First-principles data

rhombohedral Al3CrO6 (space group R-3) / r²SCAN+U / formation energy per atom -3.12 eV per atom
α-yttrium dicarbide / r²SCAN / volume per atom 13.9 Å³/atom [lab value: volume = 13.95 Å³/atom (diffraction)]
CsBaLa3Sb2TeSeS (space group R3m) / HSE06 / formation energy per atom -1.78 eV per atom
monoclinic AgBi3Te3S2 (space group C2/m) / PBE / formation energy per atom -0.22 eV per atom
rhombohedral Y3Zn3N5 (space group R3m) / DD-r²SCANH with spin-orbit coupling / DD-r²SCANH direct–fundamental gap difference E_g,dir − E_g 0.66 eV
MnRh2Se4 (space group Fd-3m) / r²SCAN+rVV10 / formation energy per atom -0.62 eV per atom
monoclinic Fe3VO6 (space group C2) / r²SCAN+U / volume magnetization μ_0M 0.21 T
CaZn2P2 (space group P-3m1) / a fit to the RPA's screening (on r²SCAN's bands) / inverse range of the dielectric screening 1.28 Å⁻¹
NaB2CO5 (space group P1) / HSE06 / calculated smallest direct gap 5.54 eV
matteuccite (NaHSO4·H2O) / r²SCAN / high-frequency dielectric constant ε_∞ (r2SCAN) 2.14
tetragonal KYCo2O5 (space group P-42_1m) / r²SCAN+U / largest atomic magnetic moment 2.77 Bohr magnetons / volume magnetization μ_0M 0.00 T / magnetic energy difference ΔE = E_other − E_FM (lowest-energy other order) -291 meV per magnetic atom
PaCoGe (space group C2/m) / r²SCAN / formation energy per atom -0.57 eV per atom
CsSCN (space group Pnma) / r²SCAN+rVV10 / density 3.12 g cm⁻³ / E_compound − E_competing phases 9 meV atom⁻¹ / E_coh 4.67 eV per atom [lab value: density = 2.98 g/cm³ (orthorhombic)]
cubic LiCu3SiS4 (space group P-43m) / r²SCAN / formation energy per atom -0.59 eV per atom
orthorhombic CsCoTiO4 (space group Pmmn) / r²SCAN+rVV10 / calculated band gap E_g 1.44 eV
tetragonal Hf2MnSi2 (space group P4/mbm) / r²SCAN / formation energy per atom -0.72 eV per atom
tetragonal La3Ni2Si2B12 (space group I4/mmm) / r²SCAN / modulus of elasticity in shear 114.7 GPa / Young's modulus E 278 GPa
LuWO4Cl (space group P-1) / r²SCAN+rVV10 / bulk modulus B_0 68 GPa
tetragonal MnNiCu (space group P4mm) / r²SCAN / formation energy per atom -0.13 eV per atom
orthorhombic palladium(II) chloride (space group Immm) / HSE06 / calculated smallest direct gap 2.53 eV
trigonal BaInPbH (space group P3m1) / r²SCAN / modulus of elasticity in shear 24.5 GPa
hexagonal cadmium carbonate (space group P-62c) / r²SCAN / volume per atom 11.8 Å³/atom [lab value: CdCO3 (R-3c): volume = 11.39 Å³/atom (diffraction)]
Mg2Zr7Pt (space group P4/mmm) / r²SCAN (remark: the magnetic order is undecided) / magnetic moment per atom 0.02 Bohr magnetons per atom
tetragonal YCoC (space group P4_2/mmc), no spin / r²SCAN / density 5.91 g cm⁻³ / E_coh 5.80 eV per atom / density of states at the Fermi level 0.68 per eV per atom